formula & symmetry & system & method & remark & result & expt. \\
\hline
BeCd2HgTe4 & No. 6 & -0.75% biaxial strain in the (010) plane & PBE & - & a-axis lattice constant 6.380 Å; lattice parameter b 4.511 Å; lattice parameter c 8.954 Å; theoretical density 6.088 g/cm³; mean nearest-neighbour distance 2.655 Å; minimum first-shell coordination distance d_min of Hg 2.840 Å & - \\
rock salt rubidium iodide & No. 225 & - & PBEsol & - & atomic volume 48.6 Å3/atom & volume = 49.21 Å³/atom (diffraction) \\
MgNb3 & No. 223 & +2% biaxial strain in the (001) plane & PBEsol & - & calculated band-gap energy 0.00 eV & - \\
TaWNi6 & No. 187 & -0.8% biaxial strain in the (0001) plane & PBEsol & - & electronic DOS in a window of about ±0.2 eV centered on the Fermi energy 0.562 states/eV per atom; E_strain 2.463 meV/atom; mean biaxial stress (tension positive) -4.353 GPa & - \\
bismuth(III) telluride & No. 166 & - & GW (G0W0@PBE) & - & calculated band-gap energy 0.48 eV & band gap = 0.13 eV (trigonal) \\
Al3B3N4P2 & No. 38 & - & HSE06@PBE & - & calculated E_g^dir 1.955 eV & - \\
ordered Sn0.5Ge0.5 & No. 6 & - & rSCAN & - & electronic DOS in a window of about ±0.4 eV centered on the Fermi energy 0.057 states/eV per atom & - \\
ZrTa3Si4 & No. 25 & - & PBE & - & atomic volume 16.6 Å3/atom & - \\
PbSi5Ge6 & No. 5 & - & PBEsol & - & atomic volume 22.6 Å3/atom & - \\
AuCu3-type ScIn3 & - & - & CHGNet 0.3.0 (machine-learned potential) & - & polycrystalline longitudinal sound velocity 2.883 km/s; transverse elastic wave velocity in the polycrystal 0.664 km/s; Debye temperature (elastic) 78.44 K & - \\
T2-MgAl2C2 & P-3m1 & -2.4% biaxial strain in the (11-20) plane & PET-OMat-S (machine-learned potential) & - & E_strain 12.97 meV/atom; mean biaxial stress (tension positive) -7.767 GPa & - \\
cubic barium titanium oxide & - & -1.5% biaxial strain in the (001) plane & GW (G0W0@PBE) & - & calculated E_g^dir 3.209 eV & unstrained BaTiO3 (Pm-3m): band gap = 3.41 eV (thermal gap from high-temperature equilibrium conductivity (above 600 C), conductivity minimum vs PO2) \\
CoNi3Si8 & No. 166 & -2% uniaxial strain along [100] & CHGNet 0.3.0 (machine-learned potential) & - & atomic volume 13.1 Å3/atom & - \\
Be3B2O6 & P42/mnm & -1% uniaxial strain along [100] & PBEsol & - & calculated E_g^dir 7.836 eV & - \\
hawleyite (cadmium(II) sulfide) & - & - & RPBE+D3 & doubtful & ⟨ε_∞⟩ 5.952; directionally averaged long-wavelength refractive index 2.440 & electronic permittivity = 5.27 (zincblende), refractive index = 2.5 (hawleyite, at 589 nm) \\
NaFeHf2O6 & Amm2 & - & WC & not the ground state & net spin moment 0.50 μ_B/atom & - \\